Within r²SCAN+rVV10, VAg₃Te₄ (P4̄3m, #215) is found to have a bulk modulus of 22 GPa.
SnMg₂Se₃ (C2/c, #15) was studied in r2SCAN meta-GGA, where its bulk modulus equals 60 GPa.
Ba₆BiAlB₆O₁₈ (P3̄m1, #164) was studied in r²SCAN+rVV10, where its bulk modulus equals 94 GPa.
Within r²SCAN+rVV10, ordered Mg₀.₂₅Hg₀.₂₅Cd₀.₅Se (I4̄2m, #121) is found to have a bulk modulus of 53 GPa.
Within r2SCAN meta-GGA, Cd2TeS (Pna21) is found to have a bulk modulus of 49 GPa.
K₃Nb₃O₁₂B₂ (Pmc2₁, #26) was studied in r2SCAN meta-GGA, where its bulk modulus equals 125 GPa.
CuP₁₅ (P2₁/c, #14) was studied in r2SCAN meta-GGA, where its bulk modulus equals 18 GPa.
GeSi₄H₂ (P3m1, #156) was studied in r²SCAN+D4, where its bulk modulus equals 33 GPa.
Within r²SCAN+rVV10, ZrTe₄ (P4/mcc, #124) is found to have a bulk modulus of 31 GPa.
Mg₂Ca (P6₃/mmc, #194) was studied in r2SCAN meta-GGA, where its bulk modulus equals 32 GPa. Experiment gives it a bulk modulus of 31.5 GPa (single crystal, Hill average of measured single-crystal elastic constants).
Ti₇N₈ (Fm3̄m, #225) was studied in r2SCAN meta-GGA, where its bulk modulus equals 268 GPa.
Sc₂TeSe₂ (Fddd, #70) was studied in r²SCAN+rVV10, where its bulk modulus equals 51 GPa.
Within r2SCAN meta-GGA, Be15Al4O21 (P31m) is found to have a bulk modulus of 213 GPa.
Bi8Ge3O18 (P1) was studied in r2SCAN meta-GGA, where its bulk modulus equals 34 GPa.
Within r²SCAN+U, ScNiMg₅LiO₈ (P4/mmm, #123) is found to have a bulk modulus of 169 GPa.
AgPHSF (P2₁/c, #14) was studied in r2SCAN meta-GGA, where its bulk modulus equals 24 GPa.
Al₈ZnPt₃IrNi₆Nb (Imm2, #44) was studied in DFT (PBEsol), where its bulk modulus equals 193 GPa.
Within r2SCAN meta-GGA, Rh₂KGeAs (Cmcm, #63) is found to have a bulk modulus of 45 GPa.
Within r2SCAN meta-GGA, Nb₂Sc₃C₄ (R3̄m, #166) is found to have a bulk modulus of 163 GPa.
Within r²SCAN+rVV10, Ba2AuO3 (Immm) is found to have a bulk modulus of 90 GPa.
Mo₂SiS₆ (Aem2, #39) was studied in r²SCAN+rVV10, where its bulk modulus equals 31 GPa.
Within r2SCAN meta-GGA, Y5Rh2Pd13 (P4/mmm) is found to have a bulk modulus of 140 GPa.
ThLa₂ (R3̄m, #166) (non-spin-polarized) was studied in r²SCAN+rVV10, where its bulk modulus equals 34 GPa.
Within r2SCAN meta-GGA, CaMgS2 (I41/amd) is found to have a bulk modulus of 69 GPa.
Within r²SCAN+rVV10, NaSbO₄H₂ (P2₁/c, #14) is found to have a bulk modulus of 80 GPa.
BiTe (P-3m1) was studied in r2SCAN meta-GGA, where its bulk modulus equals 24 GPa.
Within r2SCAN meta-GGA, LiPtRhO4 (P2/m) is found to have a bulk modulus of 70 GPa.
Within r²SCAN+rVV10, ordered Ga₀.₅Al₀.₅Te (Cm, #8) is found to have a bulk modulus of 22 GPa.
TlSm₅Si₂ (I4/mcm, #140) was studied in r²SCAN+rVV10, where its bulk modulus equals 60 GPa.
Ni6Sn2C (Fm-3m) was studied in DFT (PBEsol), where its bulk modulus equals 185 GPa.
Within r2SCAN meta-GGA, PtNi₂ (I4/mmm, #139) is found to have a bulk modulus of 228 GPa.
Within r2SCAN meta-GGA, Sn₂Pb₂Au₃Mn (P3̄m1, #164) is found to have a bulk modulus of 72 GPa.